First-principles data

hexagonal Cu₃PAs (P6̄m2, hexagonal), P = 4 GPa by PBEsol => calculated band gap 0.00 eV
tetragonal PbHgSSe (P4/mmm, tetragonal) by HSE06 => calculated band gap 0.00 eV
Sn2Ge3Si3 (R3m) by SCAN => calculated band gap 0.00 eV
rock-salt tin antimonide (Fm3̄m, cubic) by SCAN => calculated band gap 0.00 eV [experiment: SnSb (alloy, R-3m): band gap = 0 eV (metallic, no gap)]